Task: estimate the MACE-MPA-0 (machine-learned potential) result for Cd2Mn3SSe4 (space group R3m, No. 160) (remark: not the ground state).
Answer: K_0 44 GPa

Task: estimate the MS-PBEl result for TiSi2-type TiGe2.
Answer: density of electronic states g(E) within roughly 0.2 eV on either side of the Fermi level 0.349 states/eV per atom

Task: estimate the SevenNet-l3i5 (machine-learned potential) result for BaPdGe3 (space group I4mm, No. 107) (-3% uniaxial strain along [110]).
Answer: minimum optical phonon frequency ω_min at the Γ point (imaginary modes negative) 57.78 cm-1

Task: estimate the PBEsol result for ordered PbGe0.5Si3.5 (space group Imm2, No. 44) (remark: without LO-TO splitting).
Answer: highest Γ-point phonon frequency 455 cm-1

Q: What does r2SCAN give for Ta4Pd3Pt3 (space group Cmmm, No. 65)?
A: The density is 16.96 g/cm^3, the average nearest-neighbor distance is 2.771 angstrom, the a-axis lattice constant is 4.004 angstrom, the lattice constant b is 19.93 angstrom, the unit cell dimension c is 3.998 angstrom and the mean nearest-neighbour (NN) distance of palladium for a coordination number of 12 is 2.832 angstrom.

Q: What does LDA give for CoB (space group P63/mmc, No. 194) (on the lattice of PtB)?
A: The density of electronic states g(E) within roughly 0.2 eV on either side of the Fermi level is 0.623 states/eV per atom, the average v_F is 1.620 10⁵ m/s and the maximum spin magnetic moment on a single atom is 0.000 μ_B.

Task: estimate the r2SCAN result for Sr3ZnO4 (space group I-42m, No. 121).
Answer: CBM effective mass 0.41 m_0

Q: What does PBEsol give for KLiGeCl6 (space group F-43m, No. 216)?
A: The minimum optical phonon frequency ω_min at the Γ point (imaginary modes negative) is -182.0 cm-1.

Q: What does mBEEF give for CdBe3SeTe3 (space group Amm2, No. 38)?
A: The E_f is -0.52 eV atom⁻¹.

Task: estimate the CHGNet 0.3.0 (machine-learned potential) result for Pt4AgTiCu4 (space group Pmmm) (-4.5% biaxial strain in the (100) plane).
Answer: average volume per atom 14.2 Å3/atom

Q: What does PBEsol give for LuBiO2S (space group P3m1, No. 156)?
A: The elastic stiffness c13 is 88.39 GPa, the elastic stiffness c33 is 189.4 GPa, the elastic stiffness c44 is 72.74 GPa, the Voigt-Reuss-Hill Poisson ratio ν_VRH is 0.301, the speed of sound (longitudinal, polycrystalline) is 4.652 km s⁻¹ and the transverse elastic wave velocity in the polycrystal is 2.483 km s⁻¹.

When MoO3 (orthorhombic alpha-MoO3, Pnma) is measured, the smallest direct gap is 3.2 eV (nanostructure, diffuse reflectance spectroscopy).
Q: What does HISS give for epsilon-MoO3 (+4.5% biaxial strain in the (001) plane, other dimensions held)?
A: The calculated smallest valence-to-conduction band gap at the same k-point is 5.290 eV.

Task: estimate the PBEsol result for Cd4Zn2Se5Te (space group Cm, No. 8).
Answer: harmonic mean of the directional hole effective masses 0.180 m_0, G_H 17.83 GPa, Hill Young's modulus E_H 48.12 GPa, Voigt-Reuss-Hill Poisson ratio ν_VRH 0.349, speed of sound (longitudinal, polycrystalline) 3.694 km s⁻¹ and transverse elastic wave velocity in the polycrystal 1.778 km s⁻¹

Q: What does PBEsol give for Y2CrN (space group R-3m) (+3% biaxial strain in the (0001) plane)?
A: The average volume per atom is 19.4 Å3/atom.

Q: What does HSE06 give for Ca2PdAu (space group Fm-3m, No. 225) (-0.5% biaxial strain in the (110) plane)?
A: The minimum optical phonon frequency ω_min at the Γ point (imaginary modes negative) is 48.08 cm-1.

Task: estimate the SevenNet-l3i5 (machine-learned potential) result for InBiSb2O6 (space group Pc, No. 7).
Answer: G_H 15.45 GPa, Hill Young's modulus E_H 36.92 GPa, ω_max(Γ) of the simulation cell 670.4 cm-1, Voigt-Reuss-Hill Poisson ratio ν_VRH 0.195, speed of sound (longitudinal, polycrystalline) 2.665 km s⁻¹ and transverse elastic wave velocity in the polycrystal 1.641 km s⁻¹

Q: What does PBEsol give for Al2AsBi (space group C222, No. 21)?
A: The harmonic mean of the directional hole effective masses is 0.105 m_0, the G_H is 30.00 GPa, the Hill Young's modulus E_H is 76.28 GPa, the Voigt-Reuss-Hill Poisson ratio ν_VRH is 0.271 and the speed of sound (longitudinal, polycrystalline) is 4.286 km s⁻¹.

Q: What does PBEsol+SOC give for NiSnF6 (space group R-3)?
A: The net magnetic moment μ is 0.25 μB per atom.

Task: estimate the r²SCAN0 result for MgAgGaSe3 (space group Cm, No. 8).
Answer: average volume per atom 25.2 Å3/atom

Q: What does PBEsol give for MgCdZn4S6 (space group P3m1)?
A: The θ_D from elastic constants is 313.4 K.

Q: What does HSE06 give for ordered Ba0.5Sr0.5F (space group R-3m, No. 166) (+1.5% biaxial strain in the (0001) plane)?
A: The strain-induced change in total energy is 2.590 meV/atom and the mean in-plane stress (negative in compression) is 0.959 GPa.

Measurements on unstrained BaO2 (I4/mmm) find a volume of 16.52 Å³/atom (diffraction).
Q: What does PET-OMat-S (machine-learned potential) give for tetragonal BaO2 (-4.5% biaxial strain in the (110) plane)?
A: The average volume per atom is 16.3 Å3/atom.

Q: What does PET-OMAD-S (machine-learned potential) give for Ti3N4 (space group R-3m, No. 166) (on the lattice of Zr3N4) (remark: without LO-TO splitting)?
A: The highest Γ-point phonon frequency is 542 cm-1.

Q: What does HSE06 give for ordered CdS0.4Se0.6 (space group R-3m, No. 166)?
A: The average volume per atom is 21.9 Å3/atom.